Simulation summary

DFT (PBEsol) run on ordered In₀.₅Al₀.₅P₀.₅Sb₀.₅ in Pmc2₁ (remark: without LO-TO splitting) finished: highest zone-center phonon frequency = 378 cm-1
optB86b-vdW run on Hf₂MgN in Cmcm finished: density of states within about 0.2 eV of the Fermi level = 0.523 states/eV per atom
DFT (PBEsol) run on WMo₂Pt in Ama2 finished: bulk modulus = 301 GPa
hybrid DFT (HSE06) run on Mg₃RhGa₂ in Immm, -1% axial strain in the [100] direction (remark: doubtful: it relaxed to a cell whose proportions differ from the given one's by over 8%) finished: lowest optical phonon at the zone centre (negative if imaginary) = 74.38 cm⁻¹
PET-OMat-S (machine-learned potential) run on CsKRb2Li4Te4 in I4mm, +1.5% biaxial strain in the (001) plane finished: volume = 33.8 Å³/atom
r2SCAN+rVV10 run on SiP in R-3m finished: calculated band gap = 0.64 eV; vs experiment: SiP (Cmc21): band gap 1.71 eV
rMS-RPBEl run on NiAs-type PdTe, +2.4% (10-10) biaxial strain finished: density of states within about 0.2 eV of the Fermi level = 0.506 states/eV per atom, mean Fermi velocity = 5.815 10⁵ m/s, Drude plasma energy (mean over directions) = 5.810 eV, resistivity times mean free path, ρλ (mean over directions) = 11.20 10⁻¹⁶ Ω m², energy relative to the unstrained cell = 8.007 meV/atom, mean in-plane stress, positive in tension = 2.439 GPa
PET-OMat-S (machine-learned potential) run on Ag₂InBS₄ in I-4 finished: volume = 20.6 Å³/atom
DFT (PBEsol) run on MgB₂C₂ in Pnnm, at 15 GPa (remark: without LO-TO splitting) finished: highest zone-center phonon frequency = 1213 cm-1
DFT (r2SCAN) run on LaAgOSe in P4/nmm, +2% uniaxial strain along [001], other dimensions held finished: energy relative to the unstrained cell = 2.150 meV/atom, uniaxial stress, positive in tension = 1.695 GPa
DFT (PBEsol) run on ZnIn₂SnO₆ in R3, +2.4% axial strain in the [0001] direction finished: volume = 12.2 Å³/atom
hybrid DFT (HSE06) run on Hf₂Zr₃MoN₆ in P-62m finished: calculated band gap = 0.00 eV
DFT (PBEsol) run on RuPt₂CuAl₂ in P-4m2 finished: formation energy = -0.19 eV/atom
hybrid DFT (HSE06) run on ordered BeCdS₀.₅Te₁.₅ in Pmm2 finished: calculated smallest direct gap = 1.933 eV
DFT (PBEsol) run on LiLa2NbO6 in R3 finished: volume = 12.4 Å³/atom
DFT (r2SCAN) run on Nb₂AuC in R-3m, +1.5% (10-10) biaxial strain finished: volume = 15.3 Å³/atom